crystal & space group & measured & functional & cell volume per atom [Å³/atom] \\
\hline
tetragonal SnHf$_2$O$_6$ & P4$_2$/mnm & - & DFT-r2SCAN & 12.4 \\
cubic Ce$_3$LaN & Pm$\bar{3}$m & - & DFT-PBE & 24.5 \\
orthorhombic RhHf & Cmcm & RhHf (Pm-3m): volume = 16.80 Å³/atom (diffraction) & DFT-PBE & 17.9 \\
orthorhombic ZnBaS$_2$ & Pnma & - & r2SCAN+rVV10 & 24.4 \\
tetragonal AcSbP & P4/nmm & - & DFT-r2SCAN & 29.4 \\
trigonal Cu$_2$OsZr$_2$Sc & P$\bar{3}$m1 & - & DFT-r2SCAN & 17.2 \\
hexagonal BeNaSb & P6$_3$/mmc & volume = 23.10 Å³/atom (diffraction) & DFT-r2SCAN & 23.1 \\
CsRbFe4O8 & R3 & - & DFT-r2SCAN & 15.9 \\
Mn6Co13Ga4Al9 & R-3m & - & DFT-r2SCAN & 12.1 \\
tetragonal FeRb$_3$O$_5$ & I4/mcm & - & DFT-r2SCAN & 19.0 \\
rhombohedral PtGeTe$_3$ & R3m & - & r2SCAN+rVV10 & 26.6 \\
tetragonal AuLiI$_2$ & P4$_2$22 & - & r2SCAN+rVV10 & 33.0 \\
Pb2ZnF6 & Cm & - & DFT-HSE06 & 15.1 \\
cubic silver monoiodide (AgI) & F$\bar{4}$3m & volume = 34.31 Å³/atom (diffraction) & DFT-HSE06 & 36.3 \\
orthorhombic OsRb$_2$O$_4$ & Cmc2$_1$ & - & DFT-r2SCAN & 18.1 \\
monoclinic Cr$_2$LiF$_6$ & C2/c & - & DFT-r2SCAN & 11.0 \\